Computed values

We ran MACE-MPA-0 (machine-learned potential) on tetragonal MnCuP (P4/nmm) (-2.4% uniaxial strain along [100]) and found that its strain energy is 1.038 meV/atom and its axial stress under uniaxial loading (tensile positive) is -1.147 GPa.
When SnCl4 (P2/c) is calculated with PBE+D3(BJ) (remark: doubtful), the atomic volume is 27.2 A^3/atom.
When trigonal Mo<sub>2</sub>SSe<sub>2</sub>Te (P3m1) is calculated with PBE+D3(BJ), the E<sub>form</sub> is -0.62 eV atom⁻¹.
When hexagonal diamond Si (P63/mmc) (+1% biaxial strain in the (10-10) plane) is calculated with LDA (remark: without LO-TO splitting), the highest phonon wavenumber at q = 0 (without LO–TO splitting) is 509 1/cm. In experiments on unstrained Si (4-layer polytype, P63/mmc), the highest zone-centre phonon is 516 cm⁻¹ (powder, Raman at room temperature).
When tetragonal Pb<sub>2</sub>LaRbO<sub>6</sub> (P4/mmm) is calculated with MACE-MPA-0 (machine-learned potential), the incompressibility is 108 GPa.
We ran CHGNet 0.3.0 (machine-learned potential) on PtNiSi2 (Pmc21) (+2.4% uniaxial strain along [010]) and found that its atomic volume is 13.9 A^3/atom.
When cubic AuCa<sub>6</sub>SiN<sub>2</sub> (Fm-3m) (on the lattice of Ca6SiGeN2) is calculated with r2SCAN, the incompressibility is 62 GPa.
We ran PBE on trigonal WMoN<sub>2</sub> (P3m1) (-0.5% biaxial strain in the (10-10) plane) and found that its density of states N(E) averaged over approximately E<sub>F</sub> ± 0.4 eV is 0.452 states/eV per atom, its strain energy is 1.215 meV/atom and its average of the two in-plane principal stresses (tension taken as positive) is -3.824 GPa.
We ran r2SCAN on rhombohedral BiRuSc<sub>2</sub>O<sub>6</sub> (R3) and found that its density of states N(E) averaged over approximately E<sub>F</sub> ± 0.2 eV is 0.457 states/eV per atom, its spin polarization P close to the Fermi level is -99.99 % and its largest local magnetic moment (spin contribution) is 0.819 μ_B.
We ran PET-OMAD-S (machine-learned potential) on trigonal PbSiGe<sub>2</sub> (P3m1) and found that its E<sub>form</sub> is 0.23 eV atom⁻¹.
We ran GLLB-SC on rhombohedral AlGaO<sub>3</sub> (R3c) (+1.6% biaxial strain in the (0001) plane) (remark: doubtful) and found that its direction-averaged hole mass m<sub>h</sub> (harmonic mean) is 1.059 m_0.
When NbSiCSn (Pmm2) is calculated with rev-vdW-DF2, the density ρ is 6.161 g cm⁻³, the mean distance to the closest neighbouring atom is 2.142 Å, the a-axis length is 2.994 Å, the b lattice parameter is 3.095 Å, the c-axis lattice parameter is 7.321 Å and the mean bond length between the Nb site and its 6 nearest neighbours is 2.868 Å.
We ran r²SCAN+rVV10 on hexagonal TiY<sub>3</sub>O<sub>6</sub> (P-62m) and found that its calculated band-gap energy is 0.00 eV.
When Ruddlesden–Popper TiLaKO<sub>4</sub> (at 7.5 GPa) is calculated with PBEsol, the (V − V<sub>0</sub>)/V<sub>0</sub> is -5.911 %.
When orthorhombic MoZrP<sub>2</sub> (Imm2) (+1.5% uniaxial strain along [001]) is calculated with PBEsol, the d<sub>max</sub> from P to its first coordination shell is 2.627 Å and the average transverse strain is -0.444 %.
When Cr3Si4As2 (C222) is calculated with PET-OMat-S (machine-learned potential), the lowest optical phonon frequency at Γ (imaginary shown as negative) is 95.78 1/cm.